## Na3VO2S2 (Pbca)
r2SCAN results
r2SCAN gap without SOC: 2.60 eV

## K2AuTlO (P2_1/m)
r2SCAN results
r2SCAN gap without SOC: 0.34 eV

## MgB2O4 (Pbcn)
r2SCAN results
r2SCAN gap without SOC: 5.88 eV

## Na2CeO3 (C2/m)
r2SCAN results
r2SCAN gap without SOC: 2.63 eV

## C2H10Cl2N2Pt (P4/mnc)
r2SCAN results
r2SCAN gap without SOC: 0.77 eV

## CsK2Ga9 (I-4m2)
r2SCAN results
r2SCAN gap without SOC: 0.27 eV

## WMoSeS3 (P3m1)
r2SCAN results
r2SCAN gap without SOC: 0.78 eV

## Cs3Rb(SeO3)2 (P-3m1)
r2SCAN results
r2SCAN gap without SOC: 4.63 eV

## NaTl3In2Br6 (C2/m)
r2SCAN results
r2SCAN gap without SOC: 2.06 eV

## BaHg2O2Cl2 (P4/mbm)
r2SCAN results
r2SCAN gap without SOC: 2.15 eV

## Ba2ScCl7 (P2_1)
r2SCAN results
r2SCAN gap without SOC: 3.94 eV

## K2H4TeO6 (C2/c)
r2SCAN results
r2SCAN gap without SOC: 3.71 eV

## Bi5O7F (P-1)
r2SCAN results
r2SCAN gap without SOC: 3.01 eV

## CsNaHgSe2 (Cmme)
r2SCAN results
r2SCAN gap without SOC: 2.34 eV

## Ba2LaAlS5 (Cmc2_1)
r2SCAN results
r2SCAN gap without SOC: 2.46 eV

## Cs2SrBr3Cl (Immm)
r2SCAN results
r2SCAN gap without SOC: 5.08 eV

## Pb2OClF (Cmme)
r2SCAN results
r2SCAN gap without SOC: 3.01 eV

## C7H10AgClN2O4 (P-1)
r2SCAN results
r2SCAN gap without SOC: 2.94 eV

## Ti6O11(OH)2 (C2/m)
r2SCAN results
r2SCAN gap without SOC: 3.43 eV

## Rb3NaTh3S8 (R-3m)
r2SCAN results
r2SCAN gap without SOC: 2.64 eV

## Rb3TaTe4 (I-43m)
r2SCAN results
r2SCAN gap without SOC: 1.61 eV

## ordered BaBr1.5Cl0.5 (P-4m2)
r2SCAN results
r2SCAN gap without SOC: 5.30 eV

## Rb2Tl3InBr6 (C2/m)
r2SCAN results
r2SCAN gap without SOC: 2.56 eV

## Sr2WO5 (C2/c)
r2SCAN results
r2SCAN gap without SOC: 2.86 eV
observed: Sr2WO5 (Pna21): band gap 4.0 eV (powder, UV-vis diffuse reflectance)